With rSCAN, we obtain for Hf3Ru2NiGa2Al (Amm2) a density of states within about 0.4 eV of the Fermi level of 0.526 states/eV per atom. With GGA-PBEsol, we obtain for a neutral Ti vacancy (site 3 of 3) in Ti5Ru6Sb (Immm) (24-atom cell, from the pure elements) a defect formation energy of 3.92 eV. With r²SCAN, we obtain for a neutral He interstitial in Rb$_{2}$ReCl$_{6}$ (#225) (36-atom supercell) (remark: not the ground state) a net spin moment of the cell of 12 μB and a largest spin moment on one atom of 2.065 μB. With HSE, we obtain for a CsAuF$_{6}$(11$\bar{2}$0) slab (#166) (d$_{slab}$ = 8.1 Å) an electron affinity of 5.69 eV. With r²SCAN+SOC, we obtain for a sheet of HfZrTa$_{2}$Se$_{8}$ a density of states within about 0.4 eV of the Fermi level of 0.398 states/eV per atom. With r²SCAN, we obtain for a Ta$_{2}$WMn(110) slab (#225) (d$_{slab}$ = 11.1 Å) a calculated band gap of 0.00 eV. With rVV10, we obtain for a neutral H interstitial in Hf$_{4}$NbN$_{4}$ (#87) (36-atom supercell) a density of states within about 0.4 eV of the Fermi level of 0.301 states/eV per atom. With DFT-LDA, we obtain for a neutral Mo self-interstitial in ordered MoS$_{1.5}$Se$_{0.5}$ (#187) (36-atom supercell) (remark: doubtful: the moment doesn't fit the electron count, so bands are partly filled on this k-mesh) a net spin moment of the cell of 0.574 μB and a largest spin moment on one atom of 0.502 μB. With r²SCAN, we obtain for Mn on the Cr site in CrAl$_{5}$ (#15) (1/6 substitution) (remark: doubtful: it includes the strain energy of another functional's geometry) a substitution energy of -0.22 eV. With r²SCAN+rVV10, we obtain for Cl substituting for Se (3-fold site) in Sr2GeSe4 (Ama2) (1 in 16) (remark: doubtful) a calculated widest gap near the Fermi level of 0.777 eV. In the lab, undoped Sr2GeSe4 (Ama2) shows a band gap of 2.0 eV (optical). Calculations on a sheet of MnSn$_{2}$O$_{2}$Cl$_{2}$ (#12) (1-layer) with rVV10 (remark: not the ground state) yield an ionization potential of 4.80 eV. With GGA-PBEsol, we obtain for Li$_{3}$CuAgO$_{4}$ (#8) a calculated band gap of 0.00 eV. With MACE-MPA-0 (machine-learned potential), we obtain for a Sr$_{5}$Au$_{4}$Ge(110) slab (#123) (d$_{slab}$ = 10.6 Å) a surface energy of 0.44 J/m². Calculations on Na substituting for Pt (site 3 of 3) in Pt3Al (P4/mbm) (8.33% Na) with GAM yield a density of states within about 0.4 eV of the Fermi level of 0.494 states/eV per atom. Calculations on the neutral Te vacancy (site 7 of 7) in ScGeSb$_{3}$Te$_{7}$ (#156) (36-atom supercell) with HSE (remark: doubtful) yield a net spin moment of the cell of 0.500 μB and a largest spin moment on one atom of 0.088 μB. Calculations on a Sr$_{3}$In$_{4}$Al$_{2}$(010) slab (#12) (d$_{slab}$ = 7.3 Å) with HSE yield a density of states within about 0.2 eV of the Fermi level of 0.542 states/eV per atom. With HSE, we obtain for an Ag$_{3}$PTe$_{4}$(110) slab (#31) (d$_{slab}$ = 11.3 Å) a mean distance to the nearest neighbour of 2.577 Å, a distance between the film's outermost nuclei of 10.09 Å and a shortest distance between two atoms of 2.446 Å. With HISS, we obtain for an AcCN$_{2}$F(010) slab (#11) (d$_{slab}$ = 10.3 Å) an ionization potential of 5.52 eV. Calculations on a Mn$_{3}$Fe$_{2}$Co$_{2}$(11$\bar{2}$0) slab (#166) (d$_{slab}$ = 4.8 Å) with GGA-PBEsol (remark: doubtful) yield a work function of 4.60 eV. With mBJ, we obtain for a neutral P vacancy in pyrite-type PtP2 (Pa-3) (24-atom cell) a net spin moment of the cell of 1 μB and a largest spin moment on one atom of 0.340 μB. Calculations on a TiV$_{2}$Ru(110) slab (#216) (d$_{slab}$ = 8.5 Å) with r²SCAN+SOC yield a work function of 4.52 eV. Calculations on a Ba$_{2}$Cu$_{4}$Zn$_{5}$(100) slab (#12) (d$_{slab}$ = 10.2 Å) with rev-vdW-DF2 yield a work function of 2.67 eV. With r²SCAN, we obtain for As_{S} (site 4 of 4) in S2Se2VW (#1) (1/8 substitution) (remark: doubtful: the cell may not be fully relaxed) a density of states within about 0.4 eV of the Fermi level of 0.555 states/eV per atom. Calculations on Ti$_{5}$Pt$_{3}$Ni$_{2}$Ge$_{5}$ (#5) with HISS yield a calculated widest gap near the Fermi level of 1.033 eV and a calculated gap between filled and empty levels of 1.033 eV. Calculations on CoPtNi$_{2}$Al$_{2}$ (#99) with GGA-PBEsol yield a density of states within about 0.4 eV of the Fermi level of 0.810 states/eV per atom, a spin polarisation near the Fermi level of -29.85 % and a largest spin moment on one atom of 1.193 μB. Calculations on a TiRu$_{2}$Si(110) slab (#225) (d$_{slab}$ = 14.7 Å) with optB88-vdW yield a calculated band gap of 0.00 eV. In the lab, bulk TiRu2Si (Fm-3m) shows a band gap of 0.24 eV (polycrystal). Calculations on an YAu$_{2}$Ga$_{2}$(100) slab (#139) (d$_{slab}$ = 4.0 Å) with GGA-PBEsol yield a surface energy of 1.21 J/m². Calculations on Ag substituting for Rh in BaRh2Zn (R-3m) (6.25% Ag) with r²SCAN yield a density of states within about 0.4 eV of the Fermi level of 0.578 states/eV per atom. Calculations on Sc$_{2}$Pd$_{3}$Sn$_{2}$ (#160) with PET-OMat-S (machine-learned potential) yield a volume of 19.7 Å³ per atom. With r²SCAN, we obtain for neutral antisite Ag on the Pt sublattice in LaPt$_{2}$Ag$_{3}$ (#191) (36-atom supercell) a density of states within about 0.4 eV of the Fermi level of 0.363 states/eV per atom. With HSE, we obtain for Ir substituting for W in WO3 (P-421m) (1 in 8) a calculated gap between filled and empty levels of 1.262 eV, a net spin moment of the cell of 3 μB and a largest spin moment on one atom of 1.334 μB. With HSE, we obtain for In3Ga3Al2P8 (Pmm2) a calculated widest gap near the Fermi level of 2.124 eV and a calculated gap between filled and empty levels of 2.124 eV.